First-principles data

When a two-dimensional (2D) nanosheet of AuScSSe in P3m1 (3-layer slab) is calculated with PBE+D3(BJ), the mean distance to the closest neighbouring atom is 2.474 angstrom, the out-of-plane distance between the outermost atoms is 16.18 angstrom and the average spacing between adjacent layers is 6.344 angstrom.
When the B2 MgAg (110) surface (film thickness 7.0 Å) is calculated with PBEsol, the N(E) within ~0.2 eV of E_F is 0.461 states/eV per atom.
When the ordered Hg0.5Zn0.5Te (11-20) surface in P3m1 (film thickness 4.4 Å) is calculated with PBEsol, the electron affinity (EA) is 3.37 eV.
We ran BLYP on the rhombohedral sodium niobate (11-20) surface in R3c (film thickness 5.5 Å) (remark: doubtful: it includes the strain energy of another functional's geometry) and found that its γ_surf is 0.67 J m⁻².
When the (10-10) surface of InAlO3 in P63/mmc (11.3 Å film) is calculated with PET-MAD-S 1.6+D3(BJ) (machine-learned potential), the γ_surf is 1.39 J m⁻².
We ran PBE on rock-salt lutetium bismuthide in Fm-3m and found that its calculated energy band gap is 0.00 eV. Experimentally, it has a band gap of 0 eV (metallic, no gap).
We ran optB88-vdW on the LiZrTa (10-10) surface in P6_3/mmc (film thickness 4.1 Å) and found that its N(E) within ~0.2 eV of E_F is 1.212 states/eV per atom.
We ran PBE on a sheet of V2Cl3Br3 and found that its total magnetic moment per atom is 0.50 Bohr magnetons per atom.
We ran r2SCAN on substitutional W on the Lu site (W_Lu) (13-fold site) in Lu8Te in P-62m (1/24 substitution) and found that its N(E) within ~0.4 eV of E_F is 0.854 states/eV per atom.
We ran PBE on Co2CdSi in P4/mmm and found that its V/N is 12.8 Å³ per atom.
We ran WC on tantalum (Ta) in Im-3m and found that its N(E) within ~0.4 eV of E_F is 1.271 states/eV per atom.
When bcc iron is calculated with WC, the N(E) within ~0.2 eV of E_F is 0.950 states/eV per atom, the mean carrier speed at the Fermi energy is 4.161 10⁵ m/s, the spin polarisation near the Fermi level is 44.95 % and the maximum local spin moment is 2.142 μ_B. In the lab, it shows an ordered moment of 2.18 μB (for Fe, spin moment, 3d plus 4s, neutron diffraction).
When a neutral As monovacancy (V_As) in zinc-blende aluminum arsenide in F-43m (As-rich limit, 32-atom supercell) is calculated with SevenNet-0+D3(BJ) (machine-learned potential), the formation energy E_f is 3.25 eV.
When a neutral Si monovacancy (V_Si) (site 2 of 2) in Sn3GeSi2N8 in Pm (supercell size: 28 atoms) is calculated with HSE06, the calculated energy separation between the highest filled and lowest empty states is 0.148 eV, the net magnetic moment of the simulation cell (spin only) is 4 μ_B and the maximum local spin moment is 0.652 μ_B.
When the (110) surface of ThSi2-type BaGe2 in I41/amd (6.7 Å film) is calculated with PBEsol, the mean distance to the closest neighbouring atom is 2.748 angstrom, the slab thickness between the outermost nuclei is 4.971 angstrom and the shortest interatomic distance d_min is 2.388 angstrom.
When the TaNb2Ru9 (0001) surface in P-3m1 (film thickness 13.3 Å) is calculated with PW91, the N(E) within ~0.2 eV of E_F is 1.026 states/eV per atom.
We ran LDA on CoPt3Cu2 in P3m1 (remark: doubtful: it includes the strain energy of another functional's geometry) and found that its E_form is -0.02 eV/atom.
We ran PBEsol+D3 on the ordered Ge0.5Si0.5O2 (100) surface in Cmmm (film thickness 15.2 Å) and found that its ionization potential (IP) is 7.97 eV.
When zirconium trisulfide (ZrS3) in P2_1/m is calculated with PBE+D3(BJ) (remark: doubtful), the unit-cell parameter c is 8.891 angstrom. In experiments on it, a = 5.134, b = 3.636, c = 9.003 Å (powder XRD, on the paper's own axes).
We ran PBE on Ti3CoPd2Ge3 in Amm2 (remark: doubtful: it includes the strain energy of another functional's geometry) and found that its formation energy referenced to the P31m phases of TiPdGe and TiCoGe is 9.900 meV atom⁻¹.
We ran MACE-MPA-0+D3(BJ) (machine-learned potential) on a (11-20) slab of aluminum monoxycarbide (Al2CO) in P-6m2 (film thickness 8.6 Å) and found that its γ_surf is 1.63 J m⁻².
We ran PBEsol on cubic gallium antimonide and found that its V/N is 28.6 Å³ per atom.
When a (100) slab of low cristobalite (silica) (film thickness 7.6 Å) is calculated with PBE, the ionization potential (IP) is 8.02 eV. When SiO2 (amorphous) is measured, the ionisation energy is 9.4 eV.
When AlGa2BP4 in P-42m is calculated with PBEsol, the bulk modulus B_0 is 99 GPa.
When a two-dimensional (2D) nanosheet of ordered GaSe0.5S0.5 is calculated with PBEsol (remark: doubtful), the electron affinity (EA) is 3.99 eV.
When ZnCd3S2Se2 in Pm is calculated with PBEsol (remark: doubtful: it includes the strain energy of another functional's geometry), the formation energy referenced to the R3m phases of Zn2SSe and Cd2SSe is 25.98 meV atom⁻¹.
We ran r2SCAN on substitutional C on the N site (C_N) (site 2 of 6) in InAl2N3 in Cm (1/18 substitution) and found that its energy of substitution is 4.24 eV.
When LuYPCl in R3m is calculated with PET-OMAD-S (machine-learned potential) (remark: doubtful: it relaxed to a cell whose proportions differ from the given one's by over 8%), the arithmetic mean of the Voigt and Reuss shear moduli is 25.64 GPa, the VRH Young's modulus is 65.13 GPa, the elastic stiffness c11 is 91.01 GPa, the elastic stiffness c12 is 22.26 GPa, the elastic stiffness c13 is 32.04 GPa and the elastic stiffness c33 is 70.92 GPa.
We ran MACE-MPA-0 (machine-learned potential) on the In3AsSb2 (010) surface in Imm2 (film thickness 13.5 Å) and found that its γ_surf is 0.38 J m⁻².
We ran PBEsol on substitutional vanadium on the Zr site in CeZrNi4 in F-43m (1/4 substitution) and found that its energy of substitution is 0.85 eV.
We ran PBE+U on Ba3ZrTiSnO9 in Amm2 and found that its average electron effective mass is 0.57 m0.
We ran HSE06 on substitutional Cd on the Mg site (Cd_Mg) (site 2 of 2) in ordered Mg0.8Zn0.2O in R-3m (1/16 substitution) and found that its calculated maximum gap around the Fermi energy is 4.383 eV and its calculated energy separation between the highest filled and lowest empty states is 4.383 eV.